{"compound": "periclase (magnesium oxide)", "system": "+1.5% [111] uniaxial strain, lateral dimensions fixed", "method": "PET-OMat-S (machine-learned potential)", "ΔE vs. the undeformed cell [meV per atom]": 2.300, "uniaxial stress (tension positive) [GPa]": 5.025}
{"compound": "GeSi3", "space_group": "P2/m", "system": "-1% biaxial strain parallel to (010)", "method": "GFN1-xTB (tight binding)", "remark": "doubtful: the gap is so narrow that the bands may be crossed or inverted", "calculated direct band gap [eV]": 0.380}
{"compound": "NbRuAl", "space_group": "P-6m2", "method": "DFT (r2SCAN)", "D(E) averaged from about 0.2 eV below to about 0.2 eV above EF [states/eV per atom]": 0.822, "average vF [10⁵ m/s]": 4.129}
{"compound": "TaMoSSe3", "space_group": "P3m1", "method": "r²SCAN+D3(BJ)", "D(E) averaged from about 0.2 eV below to about 0.2 eV above EF [states/eV per atom]": 0.428}
{"compound": "WV", "space_group": "Fd-3m", "method": "r²SCAN+SOC", "D(E) averaged from about 0.2 eV below to about 0.2 eV above EF [states/eV per atom]": 0.924, "average vF [10⁵ m/s]": 4.900}
{"compound": "Cu3Ir2", "space_group": "C2/m", "method": "DFT (r2SCAN)", "D(E) averaged from about 0.4 eV below to about 0.4 eV above EF [states/eV per atom]": 0.624, "maximum zone-centre phonon frequency ω_max of the modelled cell [1/cm]": 253.3}
{"compound": "TiHf3Zr2O2", "space_group": "Imm2", "method": "PBEsol+DMFT", "largest persistent d-electron local moment in the paramagnet [μ_B]": 0.122, "largest unscreened (instantaneous) d-shell local moment [μ_B]": 1.585, "quasiparticle mass renormalization": 1.044}
{"compound": "HfSn2GeO8", "space_group": "Pmmm", "method": "CAM-B3LYP", "calculated direct band gap [eV]": 6.236}
{"compound": "V2WZr", "space_group": "Fm-3m", "method": "MACE-MPA-0 (machine-learned potential)", "average volume per atom [Å^3/atom]": 16.2}
{"compound": "ullmannite-type IrSbSe", "space_group": "P213", "method": "hybrid DFT (HSE06)", "calculated bandgap [eV]": 1.92}
{"compound": "AuNiTi2", "space_group": "P4mm", "system": "-2.4% biaxial strain parallel to (100)", "method": "DFT (PBEsol)", "calculated bandgap [eV]": 0.00}
{"compound": "MoZrS4", "space_group": "Cm", "method": "DFT-LDA", "enthalpy of formation [eV atom⁻¹]": -1.39}
{"compound": "HgCd2Mg2SeTe4", "space_group": "Cm", "system": "-1% biaxial strain parallel to (010)", "method": "hybrid DFT (HSE06)", "calculated direct band gap [eV]": 1.610, "ΔE vs. the undeformed cell [meV per atom]": 1.392, "average in-plane stress (tensile positive) [GPa]": -0.668}
{"compound": "PtCo", "space_group": "P4/nmm", "method": "DFT (r2SCAN)", "enthalpy of formation [eV atom⁻¹]": -0.09, "lab value": "PtCo (P4/mmm): formation enthalpy -25 kJ/mol (thermochemical compilation)"}
{"compound": "TiHfCN", "space_group": "Pmn21", "method": "r²SCAN+D3(BJ)", "D(E) averaged from about 0.2 eV below to about 0.2 eV above EF [states/eV per atom]": 0.268}
{"compound": "PdBa3As4", "space_group": "Immm", "method": "DFT (PBEsol)", "lowest zone-centre optic mode frequency (negative when imaginary) [1/cm]": 52.38}
{"compound": "VIrO4", "space_group": "Cmmm", "method": "DFT (PBEsol)", "D(E) averaged from about 0.4 eV below to about 0.4 eV above EF [states/eV per atom]": 0.529, "spin polarization P close to the Fermi level [%]": 36.55, "maximum zone-centre phonon frequency ω_max of the modelled cell [1/cm]": 712.3, "maximum spin magnetic moment on a single atom [μ_B]": 0.577}
{"compound": "GaFeMn2", "space_group": "F-43m", "method": "MACE-MPA-0 (machine-learned potential)", "average volume per atom [Å^3/atom]": 12.3}
{"compound": "Hf3SnCGe3", "space_group": "P3m1", "method": "hybrid DFT (HSE06)", "calculated bandgap [eV]": 0.00}
{"compound": "H2AlBr5", "space_group": "P1", "method": "DD-r²SCANH", "calculated direct band gap [eV]": 7.273}
{"compound": "aluminum sulfide (Al2S3)", "space_group": "C2/m", "system": "-3% biaxial strain parallel to (001)", "method": "HSE06+D3(BJ)", "average volume per atom [Å^3/atom]": 20.6}
{"compound": "AlCu2Mo", "space_group": "P4mm", "method": "DFT (r2SCAN)", "D_calc [g/cm3]": 7.871, "nearest-neighbor distance averaged over all atoms [Å]": 2.543, "a [Å]": 2.748, "c-axis lattice parameter [Å]": 6.986, "mean Mo-site bond distance (CN = 12) [Å]": 2.729}
{"compound": "GaAl3BAs5", "space_group": "R3m", "system": "-1.5% biaxial strain in the (0001) plane", "method": "vdW-DF-cx", "calculated direct band gap [eV]": 0.432}
{"compound": "AlNiCrTi", "space_group": "F-43m", "system": "uniaxial strain ∥ [001]: +2.4%", "method": "DFT (PBEsol)", "magnetic moment [μB/atom]": 0.28}